DFT results

formula	space group	system	theory	theoretical band gap [eV]	experimental value
Co6Zn3Si2Ge	Cmmm	-	HSE12	0.00	-
ScInN2	P4/nmm	-	PBEsol+SOC	0.44	-
WMoSn	I4/mmm	at 1.5 GPa	AM05	0.00	-
MgSb2	Pna21	-	RS-DDH	1.47	-
Nb2Ti2GeSi	P4mm	-	BEEF-vdW	0.00	-
CuAlSTe	Cc	+3% biaxial strain in the (001) plane	GW (G₀W₀@r²SCAN)	2.07	-
TiCoNiGa	I-4m2	at 4 GPa	HSE	0.00	-
Ga2AlBP4	P-42m	-	B3PW91	2.19	-
Ge2SeS	Pmc21	-	HSE	1.53	Ge2SeS (alloy, Pnma): band gap = 1.28 eV (optical absorption)
Al3NP2	P3m1	biaxial ε_∥ = -3%, (0001) plane	B3PW91	1.09	-
CrTiSi3C5	P3m1	-0.5% biaxial strain in the (0001) plane	r²SCANh	0.73	-
Ti3ZnGa3Ge2	P-62m	same cell size and shape as Sc3ZnGa3Ge2	GGA-PBEsol	0.00	-
MgCu2SiS4	I-42m	+2.25% (001) biaxial strain, out-of-plane dimension fixed	mBEEF	2.10	unstrained MgCu2SiS4 (Pmn21): optical gap = 3.2 eV (at an unstated temperature, by diffuse reflectance)
SrCa2Ag	P4mm	-	HSEsol	0.00	-
InAl3N2As2	P3m1	at 10 GPa	HSE	0.00	-
GaAl6BN8	F-43m	at 1.5 GPa	PBE0	5.21	-
BaAuCdGe2	I-4m2	-	HSE03	0.00	-
BaGaPO	P3m1	-	PBEsol+D3	1.63	-
BN	P-6m2	at 3 GPa	HSE12	6.03	BN (P-6m2) at ambient pressure: optical gap = 6.04 eV (deep-UV cryogenic micro-photoluminescence of the exciton)
CdSbAs	R3m	-	HSE	0.00	-
rock-salt MgSe	Fm-3m	+3.6% uniaxial strain along [001], other dimensions held	HSE	2.42	unstrained MgSe (zinc blende, F-43m): band gap = 4.05 eV (300 K)
Si2CGe	Pmm2	-2.25% uniaxial deformation along [010]	HSE	0.00	-
2H-MoTe2	P63/mmc	+1.5% uniaxial strain along [1-100]	HSE	1.08	unstrained MoTe2 (P63/mmc): band gap = 1.0 eV (single crystal, resistivity versus temperature)
HgIn4Sb4S	R3m	-1% uniaxial deformation along [1-100]	r²SCAN-L	0.00	-